Computed values

When CsPbBr3 (Amm2) (+2.4% uniaxial strain along [010]) is calculated with DFT-LDA, the volume per atom is 37.4 Å³ per atom. When unstrained CsPbBr3 (Pnma) is measured, the volume is 39.66 Å³/atom (293 K, diffraction).
We ran PBE+U on KFe3Al8O17 (Cm, #8) and found that its volume per atom is 11.5 Å³ per atom.
When K2CaFeF7 (Imma) is calculated with PBE+U, the volume per atom is 16.8 Å³ per atom.
When Cd3Hg2Te5 (R3m) (+2% biaxial strain in the (100) plane) is calculated with MACE-MPA-0 (machine-learned potential), the volume per atom is 37.8 Å³ per atom.
We ran PBE+D3(BJ) on AlB3P4 (Imm2, #44) and found that its volume per atom is 16.8 Å³ per atom.
When BaSrTi2O6 (Fm-3m) is calculated with CHGNet 0.3.0 (machine-learned potential), the volume per atom is 12.7 Å³ per atom.
We ran r2SCAN+D3(BJ) on RuO4 (C2/c) (-0.8% uniaxial strain along [001]) and found that its volume per atom is 14.5 Å³ per atom.
When Sr5Mn5O14 (P-3m1) is calculated with PBE+U, the volume per atom is 13.5 Å³ per atom.
When ordered Cs0.5Rb0.5 (P4/mmm, #123) ((100)-plane biaxial strain: +2%) is calculated with DFT-LDA, the volume per atom is 92.0 Å³ per atom.
We ran PBE+U on Sr3Ti2CrO9 (Cmmm, #65) and found that its volume per atom is 12.1 Å³ per atom.
When AuAsH4 (Cmmm, #65) (under 4.5 GPa) is calculated with PBE+D3(BJ), the volume per atom is 9.5 Å³ per atom.
We ran MACE-MPA-0 (machine-learned potential) on wurtzite magnesium telluride (P6_3mc, #186) (under 2 GPa) and found that its volume per atom is 32.8 Å³ per atom. In the lab, MgTe (P63mc) at ambient pressure shows a volume of 32.42 Å³/atom (diffraction).